First-principles data

Task: estimate the AM05 result for cubic Laves phase HfV$_{2}$.
Answer: isotropic shear modulus 2.53 GPa, isotropic Young's modulus 7.54 GPa, isotropic Poisson's ratio 0.492, elastic constant C11 160 GPa, elastic constant C12 152 GPa and elastic constant C13 152 GPa
As measured, it has a Poisson's ratio of 0.37 (300 K, ultrasonic), a C11 of 128 GPa (Laves C15, 200 K) and a C12 of 102 GPa (Laves C15, 200 K).

Task: estimate the DFT (r2SCAN) result for rhombohedral titanium(III) fluoride.
Answer: cohesive energy 5.46 eV per atom
In experiments on it, the cohesive energy is 5.36 eV per atom (heats of formation).

Task: estimate the vdW-DF-cx result for A15 Ti$_{3}$Au.
Answer: magnetic moment 0.0 μB per atom

Q: What does HSE06+D3 give for Sr2SnSe5 [P21212]?
A: The lattice constant a is 11.952 Å, the lattice constant b is 16.268 Å and the lattice constant c is 8.449 Å.
Experiment gives it a = 12.028, b = 16.541, c = 8.611 Å (293 K, diffraction, on the paper's own axes).